Crystal; Space group; System; observed; Functional; Remark; Result
Al2Ni3Pt3; Pmmm; -; -; PET-OMat-S (machine-learned potential); -; lowest q = 0 optical phonon frequency ν_opt (minus sign if imaginary) 77.63 cm-1
sodium metaniobate; R3c; +1.5% [0001] uniaxial strain, lateral dimensions fixed; unstrained NaNbO3 (Pbcm): smallest direct gap 4.45 eV (295 K, spectroscopic ellipsometry); HSE06@PBE; -; calculated minimum direct band gap 4.769 eV
cubic perovskite barium metatitanate; -; -; BaTiO3 (P4mm): formation enthalpy -1653 kJ/mol (298 K); r2SCAN+rVV10; -; ΔEf -3.49 eV atom⁻¹
hafnium titanate; I-4m2; -; -; r2SCAN; -; volume 12.6 Å³/atom
PbGe2C; P3m1; under 2 GPa; -; r2SCAN+rVV10; -; volume 18.7 Å³/atom
β-cristobalite silicon(IV) oxide; Fd-3m; under uniaxial strain of +2.4% in the [111] direction; unstrained SiO2 (Fd-3m): volume 15.04 Å³/atom (diffraction); Vashishta (force field); -; volume 17.5 Å³/atom
Ni4FeDy; P-6m2; -; -; LAK; -; "electronic DOS in a window of about ±0.2 eV centered on the Fermi energy 1.411 states/eV per atom; spin polarisation of the electronic states near the Fermi level -79.28 %; highest spin moment of any atom 4.406 μB"
PtHfS4; P2/m; -; -; PET-OMAD-S+D3(BJ) (machine-learned potential); without LO-TO splitting; highest phonon wavenumber at q = 0 (without LO–TO splitting) 354 cm-1
VNbTa2Ti2C6; Amm2; -; -; LDA; -; electronic DOS in a window of about ±0.4 eV centered on the Fermi energy 0.393 states/eV per atom
PdPt7GeSi7; Pm; under uniaxial strain of +0.75% in the [001] direction; -; r2SCAN; -; "electronic DOS in a window of about ±0.4 eV centered on the Fermi energy 0.260 states/eV per atom; E_strain 0.460 meV per atom; uniaxial stress σ (positive in tension) 1.363 GPa"
InGaAlSb3; P3m1; -; -; PET-OMat-S (machine-learned potential); -; volume 32.3 Å³/atom
PdPtTe2S2; Pm; +1.6% isotropic strain within the (001) plane; -; optB88-vdW; -; volume 22.5 Å³/atom
BiSbSe3; C2/m; -; -; PBE+D3(BJ); -; "ρ_calc 7.032 g/cm³; avg. NN distance rNN 2.727 Å; a-axis lattice constant 14.62 Å; lattice constant b 4.009 Å; cell length c 9.173 Å; angle between the a and c axes of the conventional cell 94.23 degrees"
Ni2CoIrSi4; Pm; -3% isotropic strain within the (001) plane; -; PBE; -; calculated Eg 0.00 eV
orthorhombic perovskite magnesium metagermanate; -; +3% [001] uniaxial strain, lateral dimensions fixed; -; MACE-MPA-0 (machine-learned potential); -; "E_strain 8.520 meV per atom; uniaxial stress σ (positive in tension) 9.216 GPa"
Ti3PbSr2O9; P4/mmm; under 16 GPa; -; PBE; doubtful; direction-averaged hole mass mh (harmonic mean) 1.380 m0